Computed values

Q: What does optB88-vdW give for rhombohedral Al4C3 (R-3m)?
A: The V/N is 11.6 Å³ per atom.
Measurements on it find a volume of 11.42 Å³/atom (diffraction).